Formula	Space group	Case	Functional	Remark	Mean atomic volume [Å³/atom]	lab value
Ba1 Se1	P6_3/mmc	-	TM	-	35.5	Ba1 Se1 (Fm-3m): volume = 35.94 Å³/atom (diffraction)
B6NP4As	P3m1	-	DFT-PBEsol	-	11.0	-
Ti2Sn	P63/mmc	-3% uniaxial strain along [11-20]	DFT-PBEsol	-	17.5	unstrained Ti2Sn (P63/mmc): volume = 17.81 Å³/atom (diffraction)
Cr2 Ta5	C2/m	-	DFT (r2SCAN)	-	16.2	-
K1 O1 S2 V2	P4/mmm	-	hybrid DFT (HSE06)	-	18.3	-
C6H18B3Cl6N3Pb3	R3c	-	r2SCAN+D3(BJ)	-	13.9	-
As4SO7	P-1	-	rev-vdW-DF2	-	16.1	-
SiH4	I-43m	-	HSE06+D3	doubtful: two programs disagree under rVV10	14.1	-
As6 Ga6 In1 Sb1	R3m	pressure: 6 GPa	DFT (LDA)	-	21.9	-
Hg3 Se4 Te2 Zn3	P3m1	(0001) in-plane biaxial strain of +2%	SOGGA	-	27.7	-
Al1 O4 W1	C2/m	(100) in-plane biaxial strain of +1%	DFT-PBEsol	-	10.0	unstrained Al1 O4 W1 (C2/m): volume = 9.78 Å³/atom (diffraction)
Cu2 P3 Sb1 Sn2	C2	-	MACE-MPA-0 (machine-learned potential)	-	23.6	-
CaCoNi2Ga4	R-3m	-0.75% biaxial strain in the (10-10) plane	MACE-MPA-0 (machine-learned potential)	-	15.8	-
C2 Cr1 Hf4 N3	I4mm	-	DFT (r2SCAN)	not the ground state	11.5	-
Cu4 La4 O4 S1 Se3	P4mm	-0.8% uniaxial strain parallel to [110]	PET-MAD-S 1.6 (machine-learned potential)	-	17.7	-
tetragonal CaTiO3	I4/mcm	-	DFT (r2SCAN)	-	11.2	volume = 11.76 Å³/atom (298 K, diffraction)
Ge1 Ir3 Mn2	P-3m1	pressure: 6 GPa	DFT (r2SCAN)	-	13.7	-
TiTcPtAl	F-43m	-	DFT-PBEsol	-	14.2	-
FrAgCu2S2	C2/c	C2/c order	PET-MAD-S 1.6 (machine-learned potential)	doubtful: it relaxed to a cell whose proportions differ from the given one's by over 8%	29.9	-
Cu2 Ni1 Ta1 Ti1	P4/nmm	(110) in-plane biaxial strain of -2.4%	PET-OMat-S (machine-learned potential)	-	13.5	-
Ti3Ru4Ni2Al3	P-3m1	P-3m1 order with 67% unlike pairs	DFT (r2SCAN)	-	13.4	-
Ca2 I6 Sn1	R-3m	-	r2SCAN+rVV10	-	40.7	-
Be1 Ge1 Pb2 Te4	Cmmm	-	DFT (r2SCAN)	-	30.9	-
Cd2 Hg1 S4 Sn1	Cmmm	-	PET-MAD-S 1.6 (machine-learned potential)	-	21.2	-